{"formula": "YSc2Al2N5", "sg": "C2/m", "xc": "DFT (r2SCAN)", "a-axis lattice constant [Å]": 5.422, "lattice parameter b [Å]": 15.74, "length of lattice vector c [Å]": 5.415, "mass density [g/cm3]": 4.610, "nearest-neighbor distance averaged over all atoms [Å]": 2.135, "conventional unit-cell parameter β [degrees]": 109.2}
{"formula": "rhombohedral Li₄NCl", "sg": "R-3m", "case": "(10-10)-plane biaxial strain: -1.5%", "xc": "DFT (PBEsol)", "a-axis lattice constant [Å]": 3.618, "length of lattice vector c [Å]": 19.33, "mass density [g/cm3]": 1.776, "nearest-neighbor distance averaged over all atoms [Å]": 2.048, "minimum first-shell coordination distance d_min of Li [Å]": 1.891, "maximum first-shell bond length around lithium [Å]": 2.141, "experimental value": "unstrained Li4NCl (R-3m): a = 3.662, c = 19.772 Å (powder)"}
{"formula": "hexagonal Ti₄NiGaN₂", "sg": "P-6m2", "case": "uniaxial [1-100] strain of -1.5%", "xc": "DFT (r2SCAN)", "a-axis lattice constant [Å]": 2.943, "length of lattice vector c [Å]": 12.99, "mass density [g/cm3]": 5.870, "nearest-neighbor distance averaged over all atoms [Å]": 2.213, "minimum first-shell coordination distance d_min of Ga [Å]": 2.763, "maximum first-shell bond length around gallium [Å]": 2.989}
{"formula": "monoclinic GeSe₃", "sg": "P2₁/m", "case": "(001)-plane biaxial strain: +0.8%", "xc": "r2SCAN+rVV10", "a-axis lattice constant [Å]": 5.689, "lattice parameter b [Å]": 3.945, "length of lattice vector c [Å]": 9.322, "mass density [g/cm3]": 5.151, "nearest-neighbor distance averaged over all atoms [Å]": 2.399, "minimum first-shell coordination distance d_min of Ge [Å]": 2.599, "experimental value": "unstrained GeSe3 (amorphous): density = 4.355 g/cm³ (293 K)"}